{"formula": "Mg2SSe2Zn", "sg": "Imm2", "xc": "MACE-MPA-0 (machine-learned potential)", "remark": "without LO-TO splitting", "highest zone-center phonon [cm-1]": 314}
{"formula": "ordered Cs0.5Rb2.5AuC4N4", "sg": "P1", "xc": "HSE06 hybrid DFT", "calculated band gap [eV]": 5.63}
{"formula": "ordered Ga0.25Al0.75N", "sg": "Amm2", "case": "+1% [100] uniaxial strain", "xc": "r2SCAN meta-GGA", "longest distance from Ga to its first shell of neighbours [Å]": 1.950, "mean transverse strain [%]": -0.242}
{"formula": "Ge4F4I3Br", "sg": "Cm", "xc": "rVV10", "volume [Å³/atom]": 24.9}
{"formula": "P2ScSi2Zr", "sg": "P4mm", "xc": "PET-MAD-S 1.6 (machine-learned potential)", "remark": "without LO-TO splitting", "highest zone-center phonon [cm-1]": 348}
{"formula": "Cu3NbS2Te2", "sg": "Cmm2", "xc": "DFT (PBEsol)", "bulk modulus [GPa]": 42}
{"formula": "Ag2BaF8Ti", "sg": "P2/m", "xc": "DFT (PBEsol)", "lowest optical phonon at the zone centre (negative if imaginary) [cm⁻¹]": 38.91, "mean electronic relative permittivity": 3.014, "long-wavelength refractive index (mean over directions)": 1.736}
{"formula": "Gd3OSc", "sg": "Pm-3m", "case": "at 3 GPa", "xc": "WC", "remark": "not the ground state", "magnetic moment [μB/atom]": 4.30}
{"formula": "HfZr2TiO8", "sg": "Pm", "case": "+1% biaxial strain in the (001) plane", "xc": "r2SCAN meta-GGA", "calculated smallest direct gap [eV]": 4.042}
{"formula": "COZr2", "sg": "R3m", "case": "in the unit cell of Ti2CO", "xc": "r2SCAN meta-GGA", "resistivity from phonons at 300 K (in the basal plane) [μΩ cm]": 10.72, "resistivity from phonons at 300 K (along c) [μΩ cm]": 22.76, "electron-phonon coupling constant λ": 0.194, "electrons' mean free path at 300 K [nm]": 20.43}
{"formula": "B3GaTa3", "sg": "Imm2", "xc": "DFT (PBEsol)", "bulk modulus [GPa]": 191}
{"formula": "alpha-AlF3", "sg": "R-3c", "experiment": "density 3.07 g/cm³ (288 to 298 K), a = 4.92, c = 12.48 Å (D0_14)", "xc": "r2SCAN meta-GGA", "density [g/cm³]": 3.260, "mean distance to the nearest neighbour [Å]": 1.801, "lattice constant a [Å]": 4.874, "lattice constant c [Å]": 12.48, "mean distance from F to its 2 nearest neighbours [Å]": 1.801}
{"formula": "rhombohedral Al4C3", "case": "[1-100], [0001] shear strain component = +2.25%", "experiment": "Al4C3 (R-3m): highest zone-centre phonon 864 cm⁻¹ (the highest of six Raman-active modes, at room temperature, by Raman spectroscopy, on a powder)", "xc": "r2SCAN meta-GGA", "remark": "without LO-TO splitting", "highest zone-center phonon [cm-1]": 883}
{"formula": "Ag2Co3Cu3", "sg": "P3m1", "xc": "PET-OMat-S (machine-learned potential)", "shear modulus (Hill average) [GPa]": 42.45, "Young's modulus (Hill average) [GPa]": 115.5, "elastic constant C11 [GPa]": 224.4, "elastic constant C12 [GPa]": 128.7, "elastic constant C13 [GPa]": 81.53, "elastic constant C33 [GPa]": 211.7}
{"formula": "SrPdZnGa2", "sg": "I-4m2", "xc": "PET-OMAD-S (machine-learned potential)", "bulk modulus [GPa]": 66}
{"formula": "MgPoTeZn", "sg": "Cc", "xc": "r2SCAN meta-GGA", "remark": "without LO-TO splitting", "highest zone-center phonon [cm-1]": 254}